First-principles data

Ga2Al2N3As (space group Cm); HSE06; calculated band gap 0.00 eV
indium antimonide (InSb) (space group P4/nmm); HSE06+D3(BJ); calculated band gap 0.00 eV; vs measured: InSb (ZnS type, F-43m): band gap 0.17 eV (298 K)
chalcopyrite BeGeN2; PBEsol; calculated band gap 3.12 eV; vs measured: BeGeN2 (Pmc21): band gap 4.9 eV (powder, diffuse reflectance)
CuAlSnTe4 (space group I-4); HLE17; calculated band gap 0.65 eV